rVV10 predicts that methane (CH4) [C2/c] (at 4 GPa) has a calculated lowest direct band-gap energy E_dir of 7.838 eV.
DFT-LDA predicts that ZrIrSb (zirconium iridium antimonide) [F-43m] (on the lattice of ZrIrBi) has a calculated lowest direct band-gap energy E_dir of 1.460 eV. When unstrained ZrIrSb (F-43m) is measured, the smallest direct gap is 1.9 eV (powder, diffuse reflectance).
GGA-PBEsol gives thallium tetrafluoroaluminate (TlAlF4) [P4/mmm] a calculated lowest direct band-gap energy E_dir of 4.205 eV.
r²SCAN+rVV10 gives 3R-indium monoselenide (-1.5% uniaxial strain along [1-100]) a calculated lowest direct band-gap energy E_dir of 0.885 eV. When unstrained InSe (rhombohedral, R3m) is measured, the smallest direct gap is 1.35 eV.